DFT results

* tetragonal Sn₂CS₂ (space group I4/mmm): PBE+D3(BJ) calculated band gap 0.00 eV
* RhAl (space group P63/mmc): PBEsol resistivity times mean free path, ρλ (along c) 5.717 10⁻¹⁶ Ω m²
* rhombohedral ordered Ga₀.₅Al₁.₅O₃ (space group R3): GW (G0W0@PBE) calculated smallest direct gap 7.036 eV; vs experiment: Ga0.5Al1.5O3 (alloy, R-3c): band gap = 7.88 eV (film, XPS energy-loss onset)
* orthorhombic CoZn₂O₃ (cobalt zinc oxide) (space group Cmc2₁), FM: revTPSS (remark: doubtful) density of states within about 0.4 eV of the Fermi level 0.065 states/eV per atom, spin polarisation near the Fermi level -59.13 %
* antifluorite Li₂Se, +1% (110) biaxial strain: r2SCAN energy relative to the unstrained cell 0.760 meV/atom, mean in-plane stress, positive in tension 0.788 GPa
* tetragonal Sr₂PbTiO₆ (strontium lead titanium oxide) (space group P4/mmm): PBEsol volume 13.4 Å³/atom
* BaTiO3 (space group Amm2), -2.4% biaxial strain in the (100) plane: rigid-ion Morse (force field) (remark: doubtful; without LO-TO splitting) highest zone-center phonon frequency 676 cm-1; vs experiment: unstrained BaTiO3 (Amm2): highest zone-centre phonon = 532 cm⁻¹ (Raman scattering)
* trigonal PtSeTe (space group P3m1): PBE+D3(BJ) elastic constant C13 48.46 GPa, elastic constant C33 76.74 GPa, elastic constant C44 43.68 GPa, Poisson's ratio (Hill average) 0.268, longitudinal speed of sound in a polycrystal 3.577 km/s, transverse speed of sound in a polycrystal 2.014 km/s